{"formula": "wurtzite zinc monoxide", "sg": "P6₃mc", "xc": "DFT (LDA)", "volume [Å³/atom]": 11.4, "expt.": "volume 11.90 Å³/atom (298 K, diffraction)"}
{"formula": "GeSi3C3Sn", "sg": "P3m1", "case": "+3% biaxial strain in the (0001) plane", "xc": "GFN1-xTB (tight binding)", "volume [Å³/atom]": 15.0}
{"formula": "thorium(IV) oxide (ThO₂)", "sg": "I4₁/amd", "xc": "DFT (LDA)", "volume [Å³/atom]": 19.2, "expt.": "ThO2 (Fm-3m): volume 14.57 Å³/atom (diffraction)"}
{"formula": "TaBiSr₂O₆", "sg": "Amm2", "xc": "WC", "volume [Å³/atom]": 16.8}
{"formula": "In2NAs", "sg": "R3m", "case": "+0.8% biaxial strain in the (0001) plane", "xc": "DFT-PBE", "volume [Å³/atom]": 22.5}
{"formula": "AlGaP₂", "sg": "Pmc2₁", "xc": "GFN1-xTB (tight binding)", "volume [Å³/atom]": 21.9}
{"formula": "Sn5Ge3", "sg": "Cm", "xc": "DFT-r2SCAN", "volume [Å³/atom]": 30.4}
{"formula": "FeMnBi₂O₆", "sg": "P4/mmm", "xc": "DFT-PBE", "volume [Å³/atom]": 11.6}
{"formula": "elemental sulfur (S)", "sg": "P3₁21", "xc": "PBE+D4", "volume [Å³/atom]": 23.6, "expt.": "S (Fddd): volume 26.15 Å³/atom (293 K, diffraction)"}
{"formula": "WNiAl3", "sg": "I4mm", "xc": "DFT-PBE", "volume [Å³/atom]": 14.2}
{"formula": "carborundum (SiC)", "sg": "P6₃/mmc", "xc": "DFT (LDA)", "volume [Å³/atom]": 8.2, "expt.": "SiC (R3m): volume 10.33 Å³/atom (diffraction)"}
{"formula": "SnSi₃C₄", "sg": "P-43m", "case": "uniaxial strain ∥ [111]: -0.5%", "xc": "DFT-PBEsol", "volume [Å³/atom]": 11.5}